Simulation summary

| compound | space group | case | theory | remark | result | measured |
|---|---|---|---|---|---|---|
| L10 FeNi | - | Pt-for-Fe substitution (PtFe), 1 of 16 replaced | GGA-PBEsol | - | density of states within about 0.4 eV of the Fermi level 0.807 states/eV per atom; spin polarisation near the Fermi level -30.87 %; net spin moment of the cell 49.35 μB; largest spin moment on one atom 2.628 μB | - |
| MgSiO3(100) | C2/m, #12 | thickness t = 12.6 Å | HSE06@PBE | - | calculated band gap 6.32 eV | bulk MgSiO3 (enstatite, Pbca): band gap = 8.8 eV (300 K, normal-incidence specular reflectance) |
| AlCl3 | C2/m, #12 | two-dimensional structure, 2 layers thick | r2SCAN+rVV10 | - | electron affinity 2.19 eV | - |
| CrSi2-type TaGe2(0001) | - | thickness t = 6.8 Å | MACE-MPA-0 (machine-learned potential) | - | surface energy 1.51 J/m2 | - |
| ordered Mg0.75Zn0.25O(11-20) | P3m1, #156 | thickness t = 4.8 Å | revPBE | - | electron affinity 2.22 eV | - |
| NbTaO5 | Pm, #6 | Hf-for-Ta substitution (HfTa), 1 of 4 replaced | HSEsol | doubtful | net spin moment of the cell 0.000 μB; largest spin moment on one atom 0.000 μB | - |
| GaAlN2 | Pmc21 | (010) surface, 10.9 Å film | GGA-PBEsol | - | surface energy 1.83 J/m2 | - |
| NbMnP2 | P-3m1, #164 | - | GGA-PBEsol | - | volume 13.9 Å³/atom | - |
| SnTiO4(100) | I-4m2, #119 | thickness t = 7.6 Å | HSE03 | - | ionization energy 7.99 eV | - |
| ordered Mg0.5Zn0.5O | R-3m, #166 | Cu-for-Mg substitution (CuMg), -1.6% equibiaxial strain in (0001) ∥ cubic {111}, replacing 1 in every 7 | GGA-PBE | - | calculated widest gap near the Fermi level 1.112 eV; calculated gap between filled and empty levels 0.000 eV | Mg0.5Zn0.5O (alloy): band gap = 4.5 eV (film) |
| Sc3C2F(11-20) | P-3m1, #164 | thickness t = 8.3 Å | GGA-PBEsol | - | ionization energy 3.33 eV | - |
| GeSi5(100) | Imm2, #44 | 7.8 Å thick hydrogen-passivated film | PBE0@PBE | - | calculated band gap 2.55 eV | - |
| InGa2P2As | Cm | (010) surface, 8.0 Å film | GGA-PBEsol | - | surface energy 0.71 J/m2 | - |
| Sc2AgNaTe4 | P4/mmm, #123 | I-for-Te substitution (ITe) (next to 2 Ag and 4 Sc), 1 of 16 replaced | AM05 | - | density of states within about 0.4 eV of the Fermi level 0.312 states/eV per atom | - |
| Hf2N2ClBr | R3m | sheet, 3 layers | PBE+D3(BJ) | doubtful | ionization energy 5.74 eV | - |
| fcc Rh(111) | - | thickness t = 6.5 Å | GGA-PBEsol | - | work function 5.21 eV | work function = 5.4 eV (fcc, (111) face) |
| SiGe | Pmma | As substituting for Ge (next to 2 Ge and 2 Si), 1 in 16 | PET-MAD-S 1.6 (machine-learned potential) | - | substitution energy 0.30 eV | - |
| NiAs-type NiTe | P63/mmc | - | GGA-PBEsol | - | lattice constant a 3.973 Å; lattice constant c 5.174 Å | a = 3.96, c = 5.35 Å (293 K) |
| WTaS2Se2 | P-6m2, #187 | - | PBE+D3(BJ) | - | density of states within about 0.4 eV of the Fermi level 0.364 states/eV per atom | - |
| Al9NbTaTi | Fmm2, #42 | neutral vacancy on the Al sublattice (VAl) (next to 8 Al, 1 Nb, 2 Ta and 1 Ti), 36-site supercell | r²SCAN | - | density of states within about 0.4 eV of the Fermi level 0.353 states/eV per atom | - |
| V2CO | R-3m, #166 | - | PET-OMat-S (machine-learned potential) | - | shear modulus (Hill average) 100.4 GPa; Young's modulus (Hill average) 255.7 GPa; elastic constant C11 330.7 GPa; elastic constant C12 126.4 GPa; elastic constant C13 112.9 GPa; elastic constant C33 329.7 GPa | - |
| InSc2Y9N12 | C2/m, #12 | - | PET-OMAD-S (machine-learned potential) | - | transverse speed of sound in a polycrystal 4.407 km/s; elastic Debye temperature 608.1 K | - |
| ordered GaTe0.5Se0.5 | P63mc, #186 | - | LDA | - | mean electron effective mass 0.11 m_e | - |
| tetragonal TiSrO3(100) | I4/mcm, #140 | thickness t = 8.3 Å | GGA-PBE | - | mean distance to the nearest neighbour 2.010 Å; distance between the film's outermost nuclei 7.602 Å; shortest distance between two atoms 1.762 Å | - |
| C2As2Te | P-3m1 | sheet, 1 layer | r2SCAN+D3(BJ) | - | formation energy 0.88 eV/atom | - |
| ordered AlAs0.5P0.5(010) | Pmc21, #26 | thickness t = 6.8 Å | GGA-PBEsol | - | electron affinity 4.01 eV | - |
| Zn3SSe2(100) | Cmc21, #36 | thickness t = 5.9 Å | r²SCAN | - | calculated smallest direct gap 2.977 eV | - |
| W2C | P-31m | N substituting for C (site 2 of 2), 1 in 9 | GGA-PBE | - | density of states within about 0.4 eV of the Fermi level 0.574 states/eV per atom | - |
| AgCl(10-10) | P63mc, #186 | thickness t = 10.9 Å | GGA-PBEsol | - | calculated smallest direct gap 1.504 eV | bulk AgCl (Fm-3m): smallest direct gap = 5.15 eV (single crystal, direct transition at zone centre) |
| ZrPtGe | F-43m | (110) surface, 8.7 Å film | GGA-PBEsol | - | ionization energy 3.98 eV | - |
| rutile (TiO2) | - | (110) surface, thickness t = 13.0 Å | GGA-PBEsol | - | surface energy 0.53 J/m2 | TiO2 (rutile, P42/mnm): mean surface energy = 2.2 J/m² (anhydrous surface) |
| Pd2LiSb | Fm-3m, #225 | neutral Li on the Sb site (LiSb), 32-atom simulation cell, with respect to the elemental phases | r²SCAN | doubtful: it includes the strain energy of another functional's geometry | formation energy 0.82 eV | - |